Simulation summary

PBEsol predicts that the (11-20) surface of CoCuAl3 [P3m1] (8.1 Å film) has a WF of 4.7 eV. PBE gives Cu-site Fe (12-fold site) in cuprostibite (dicopper antimonide) (1/16 substitution) a DOS within ~0.4 eV of EF of 0.381 states/eV per atom, a spin polarization ratio near the Fermi energy of -15.73 %, a net μ_spin per cell of 2.183 Bohr magnetons and a highest spin moment of any atom of 2.137 Bohr magnetons. HSE06+D3(BJ) gives a (100)-oriented ordered In0.5Ga0.5Sb surface [Pmn2_1, #31] (film thickness 4.4 Å) an IP of 5.4 eV. PET-MAD-S 1.6+D3(BJ) (machine-learned potential) gives Hf2TiSi3C6 [Cm] a volume of 12 A^3/atom. LDA predicts that a (10-10)-oriented 4H-silicon carbide surface (8.0-Å-thick slab passivated with hydrogen) has a conduction band minimum below the vacuum level of 2.5 eV. PET-OMat-S (machine-learned potential) predicts that rock-salt indium(III) phosphide [Fm-3m, #225] has a volume of 21 A^3/atom. Experimentally, InP (F-43m) has a volume of 25.03 Å³/atom (diffraction). PBE predicts that a neutral Sn monovacancy (next to 1 Si and 3 Sn) in ordered Sn0.5Ge0.25Si0.25 [R3m, #160] (28-site supercell) has a DOS within ~0.4 eV of EF of 0.270 states/eV per atom. PBEsol gives rock-salt sodium fluoride [Fm-3m, #225] an a of 4.632 angstrom. When NaF (Fm-3m) is measured, a = 4.634 Å (powder, X-ray diffraction).